[r2SCAN+rVV10] Pb2TeF2 in I4/mmm, #139: compression modulus = 59 GPa
[r2SCAN meta-GGA] WNiPt in Imm2, #44: compression modulus = 297 GPa
[r2SCAN meta-GGA] ScZr5N6 in C2/m, #12: compression modulus = 256 GPa
[r2SCAN+rVV10] Mg2GeTe4 in I-4: compression modulus = 30 GPa
[r2SCAN meta-GGA] Sr(NO3)2 in Pa-3, #205: compression modulus = 37 GPa; vs experimental value: bulk modulus = 33.7 GPa (at 293 K)
[DFT (PBEsol)] Cs3Pt2Se4 in C2/c, #15: compression modulus = 20 GPa
[DFT (PBEsol)] Mg2MnTiN4 in P2/m, #10: compression modulus = 206 GPa
[r2SCAN meta-GGA] Ti3Zn2O in P4_132, #213: compression modulus = 150 GPa